Simulation summary

Q: What does GGA-PBEsol give for Ga2BP3 [No. 156]?
A: The calculated smallest direct gap is 0.882 eV.

Task: estimate the GW (G0W0 from r²SCAN) result for CdZn3Se4 [No. 38].
Answer: calculated smallest direct gap 2.324 eV
In experiments on CdZn3Se4 (alloy, F-43m), the band gap is 2.46 eV (film, 15 K, photoluminescence).

Q: What does OFR2 give for SrMg2N2 [No. 164] (+1.5% uniaxial deformation along [1-100])?
A: The calculated smallest direct gap is 1.977 eV.

Q: What does PBEsol+D3 give for CsSnP [No. 160]?
A: The calculated smallest direct gap is 0.647 eV.

Q: What does HSE06 give for Pt2P3N [No. 4]?
A: The calculated smallest direct gap is 1.331 eV.

Task: estimate the GW (G0W0 from r²SCAN) result for In3GaP3As [No. 38].
Answer: calculated smallest direct gap 1.247 eV

Q: What does r²SCAN+D3(BJ)-ATM give for Cs2PoBrCl5 [No. 107]?
A: The calculated smallest direct gap is 3.632 eV.

Task: estimate the HSE06 result for CuMn2InTe4 [No. 121].
Answer: calculated smallest direct gap 1.874 eV and highest spin magnetic moment among all atomic sites 4.596 μB

Q: What does DD-RSH-CAM give for YTaN2O [No. 26]?
A: The calculated smallest direct gap is 3.277 eV.
Experimentally, YTaN2O (alloy, Pnma) has a band gap of 2.1 eV (diffuse reflectance).

Task: estimate the M06 result for YPdAs [No. 216].
Answer: calculated smallest direct gap 1.586 eV

Task: estimate the r²SCANh+SOC result for Ag8SF6 [No. 148] ((10-10) biaxial strain, ε_∥ = +1.5%, ε_⊥ = 0).
Answer: calculated smallest direct gap 1.121 eV, ΔE vs. the undeformed cell 3.077 meV/atom and average in-plane normal stress (+ tensile, − compressive) 1.987 GPa

Q: What does HSE06 give for BaAl2O4 [No. 5] (-1.2% uniaxial deformation along [001])?
A: The calculated smallest direct gap is 5.917 eV.
When unstrained BaAl2O4 (P63) is measured, the band gap is 5.8 eV (approximate).

Task: estimate the HSE06 result for ZnS [No. 156].
Answer: calculated smallest direct gap 3.417 eV
In the lab, ZnS (sphalerite, F-43m) shows a band gap of 3.6 eV (at Γ).

Task: estimate the HSE06 result for In2GaN3 [P-3m1] (at 5 GPa).
Answer: calculated smallest direct gap 1.903 eV

Q: What does DD-r²SCANH give for Ba4Po3S [No. 221]?
A: The calculated smallest direct gap is 2.808 eV.

Q: What does mTASK give for Li2CdI4 [P-42m] (+1.2% biaxial strain in the (001) plane)?
A: The calculated smallest direct gap is 4.371 eV.

Q: What does HSE06 give for AlSiCN [No. 156]?
A: The calculated smallest direct gap is 5.431 eV.

Task: estimate the r²SCAN result for InGaAl2N4 [Pmm2].
Answer: calculated smallest direct gap 2.213 eV

Task: estimate the HSE06 result for RbTlInNbTe4 [No. 23].
Answer: calculated smallest direct gap 1.689 eV

Task: estimate the CAM-B3LYP result for HfSnS4 [No. 164] ((0001)-plane biaxial strain: +1%).
Answer: calculated smallest direct gap 5.463 eV

Task: estimate the LDA result for Ba3Al2MoO9 [P-3m1] (at 6 GPa).
Answer: calculated smallest direct gap 1.528 eV

Task: estimate the LDA result for Al5C3N [No. 186] ((10-10) biaxial strain, ε_∥ = +3%, ε_⊥ = 0).
Answer: calculated smallest direct gap 1.554 eV

Q: What does optB88-vdW give for Sn3S2Se4 [No. 156] (-1% uniaxial deformation along [0001])?
A: The calculated smallest direct gap is 0.938 eV.

Task: estimate the DD-r²SCANH result for BaSr2CaS4 [No. 10].
Answer: calculated smallest direct gap 4.097 eV

Task: estimate the LDA result for MgZnTe2 [No. 115].
Answer: calculated smallest direct gap 1.642 eV

Q: What does HSE06 give for Sc4GaB3O12 [No. 2]?
A: The calculated smallest direct gap is 5.166 eV.

Q: What does PBE0 give for InGaB3As5 [No. 8]?
A: The calculated smallest direct gap is 1.588 eV.

Q: What does OFR2 give for In2Al2P3As [No. 115] (lattice fixed to that of In2Ga2P3As)?
A: The calculated smallest direct gap is 1.325 eV.

Task: estimate the HSE06 result for Zn4SeS2Te [No. 82] ((100)-plane biaxial strain: +2%).
Answer: calculated smallest direct gap 2.470 eV

Task: estimate the HISS+SOC result for In2Al5As7 [I-4m2].
Answer: calculated smallest direct gap 2.067 eV

Task: estimate the DD-RSH-CAM result for Cs2AuAlH6 [No. 8].
Answer: calculated smallest direct gap 6.191 eV

Q: What does BEEF-vdW give for BiSbGeO5 [No. 8]?
A: The calculated smallest direct gap is 2.309 eV.